DFT results

r²SCAN gives a (0001) slab of Li2SrCu2P2 (No. 166) a vacuum work function of 2.1 eV.

r²SCAN gives Ti5Mo3 (No. 25) a computed E_gap of 0.0 eV. In experiments on Ti0.625Mo0.375 (alloy, bcc, Im-3m), the band gap is 0 eV (a metal, no gap).

HSE06 predicts that SmIO5 (No. 15) (remark: 4f levels left out) has a computed min. direct gap of 3.34 eV.

r2SCANh predicts that MgInGaO4 (No. 91) has an atomic volume of 11 A^3/atom.

r²SCAN gives BaNiAl4 (No. 51) a magnetic moment per atom of 0.0 μB/atom.

r2SCAN+rVV10 predicts that a (130) slab of BaSrMgP2 (No. 36) has a γ_surf of 0.8 J m-2.

r²SCAN gives Ti5Ga3O (No. 193) a bulk modulus of 144 GPa.

r²SCAN gives LaSnO (No. 166) (temperature: 300) a highest principal lattice thermal conductivity (LTC) at 300 K from an r2SCAN phonon BTE calculation of 3.86 W/m-K, an average LTC at 300 K excluding isotope scattering, from r2SCAN Boltzmann transport calculations of 3.59 W/m-K, a four-phonon scattering fraction for heat-carrying modes at 300 K from the Boltzmann transport equation with r2SCAN of 7.1 %, a Λ50 at 300 K (phonon BTE, r2SCAN) of 29.0 nm, a κph,a (300 K, r2SCAN BTE) of 3.42 W/m-K and a component of the lattice thermal conductivity tensor along b at 300 K (DFT-r2SCAN, BTE) of 3.42 W/m-K.

r2SCAN+rVV10 predicts that NaZn2InTe4 (No. 121) has a magnetic moment per atom of 0.0 μB/atom.

AMSET without the carriers' screening of phonons (r2SCAN's bands fitted to HSE06's, with spin-orbit coupling) predicts that CaSn4Te5 (No. 166) (temperature: 900, bands: hse06, carriers: electrons, doping: 19) has an n-type carrier mobility at 900 K computed with AMSET of 25 cm² V⁻¹ s⁻¹, an electron mobility μe at 900 K along the second-highest-mobility axis (AMSET) of 36 cm² V⁻¹ s⁻¹, a polar optical phonon (POP) fraction of intrinsic electron scattering at 900 K of 94 %, an inverse electron lifetime due to polar phonons in the impurity-free crystal at 900 K of 169.6 per ps, an electron mobility at n = 10¹⁹ cm⁻³ and 900 K (AMSET) of 23 cm² V⁻¹ s⁻¹ and a σ (AMSET, ne = 10¹⁹ cm⁻³, T = 900 K) of 40 S/cm.

r²SCAN predicts that NaLa3Te4 (No. 139) has an atomic volume of 34 A^3/atom.

HSE06 gives LuMoO4 (No. 2) a computed min. direct gap of 2.02 eV.

r2SCAN+rVV10 predicts that NbBr4 (C2/m) has a highest principal lattice thermal conductivity (LTC) at 300 K from an r2SCAN phonon BTE calculation of 4.39 W/m-K.

linear response in r2SCAN predicts that MoNiB2 (No. 62) (spin-orbit: if heavy) has an electron-phonon mass enhancement parameter λ at the r2SCAN level, after any spin-orbit coupling correction of 0.28.

AMSET without the carriers' screening of phonons (r2SCAN's bands fitted to HSE06's, with spin-orbit coupling) predicts that Ag2AlBSe4 (No. 82) has an electron mobility at n = 10¹⁹ cm⁻³ and 600 K (AMSET) of 99 cm² V⁻¹ s⁻¹.

r²SCAN gives a (112) slab of D022-TiGa3 a vacuum work function of 4.1 eV.

r2SCAN+rVV10 predicts that BeTe (F-43m) has a bulk modulus of 61 GPa. In the lab, BeTe (F-43m) shows a bulk modulus of 66.8 GPa (zinc blende (B3), powder, 300 K).

strained cells' stresses (r2SCAN) predicts that BaAgSeF (No. 129) (temperature: 300, bands: hse06, carriers: electrons, doping: 19) has a longitudinal elastic modulus (AMSET input) of 85 GPa.

r2SCAN+U predicts that SrCaCu2O4 (No. 123) (remark: without scattering by spins) has a lattice thermal conductivity along the a axis at 300 K from the Boltzmann transport equation with r2SCAN+U of 10.25 W/m-K, a lattice thermal conductivity along the b axis at 300 K (BTE, r2SCAN+U) of 10.25 W/m-K, a lattice thermal conductivity along the c axis at 300 K (BTE, r2SCAN+U) of 4.64 W/m-K, a largest eigenvalue of κ_lat (r2SCAN+U, phonon BTE, T = 300 K) of 10.25 W/m-K and an average κL at 300 K without isotope scattering (r2SCAN+U, phonon BTE) of 8.47 W/m-K.

HSE06+D3 gives Ga2Te5 (No. 12) a computed min. direct gap of 1.05 eV, a computed SOC-corrected band gap of 0.83 eV, a D_calc of 6.24 g cm⁻³ and an energy relative to competing phases of 13 meV atom⁻¹. When Ga2Te5 (I4/m) is measured, the smallest direct gap is 1.36 eV (film, optical absorption corrected for scattering). When Ga2Te5 (tetragonal, I4/m) is measured, the density is 5.85 g/cm³.

phonons alone in r2SCAN, at 300 K predicts that Cu3AlSe4 (I-42m) has a r2SCAN electron mean free path at 300 K, including any spin-orbit correction of 5.5 nm and a r2SCAN electron-phonon resistivity at 300 K, SOC-corrected where applicable of 37.78 micro-ohm cm.

r2SCAN+rVV10 gives a (100) slab of half-Heusler ZrPtSn a γ_surf of 2.2 J m-2.

r2SCAN+rVV10 gives a (101) slab of Cd2Zn2TeS3 (No. 5) a γ_surf of 0.5 J m-2.

r²SCAN predicts that a (102) slab of Rh3CuAl2 (No. 123) has a vacuum work function of 4.7 eV.

HSE06 gives YScO2(O2) (No. 11) an atomic volume of 12 A^3/atom.

r²SCAN predicts that Co2Si3 (No. 194) has an atomic volume of 13 A^3/atom.

r²SCAN gives kesterite Cu2ZnSiTe4 a D_calc of 5.71 g cm⁻³, an energy relative to competing phases of 9 meV atom⁻¹ and a cohesive energy (E_coh) of 3.11 eV atom⁻¹. As measured, Cu2ZnSiTe4 (stannite, I-42m) has a density of 5.77 g/cm³ (300 K, X-ray).

HSE06 gives MgHgTe2 (R3m) (temperature: 300) a component of the lattice thermal conductivity tensor along c at 300 K (DFT-HSE06, BTE) of 2.03 W/m-K.

r2SCAN+rVV10 gives a (20-1) slab of Cu2In2Te3S (No. 5) a γ_surf of 0.5 J m-2.

r2SCAN, quasi-harmonic to first order gives Cr4SiS8 (No. 216) an average linear CTE at 300 K (r2SCAN) of 9.3 ppm/°C, a mean linear CTE (300–1000 K, r2SCAN) of 10.3 ppm/°C, a thermodynamic Gruneisen parameter γth at T = 300 K from the r2SCAN meta-GGA of 0.916 and a r2SCAN thermal pressure coefficient at 300 K of 1.81 MPa/K.

r²SCAN gives BeHgSi2As4 (No. 82) a highest principal lattice thermal conductivity (LTC) at 300 K from an r2SCAN phonon BTE calculation of 9.72 W/m-K.

r2SCAN+U gives Sr2MnMoO6 (P21/c) a phonon frequency with the largest IR intensity of 560 1/cm, an integrated molar absorption coefficient of the strongest IR line of 1524 km/mol per formula unit, a volume-normalized sum of all IR mode intensities of 95.75 km/mol per Å³, an IR intensity ratio I_max/ΣI of 12 % and a highest zone-centre vibrational wavenumber excluding the longitudinal-optical (LO) shift of 764 1/cm.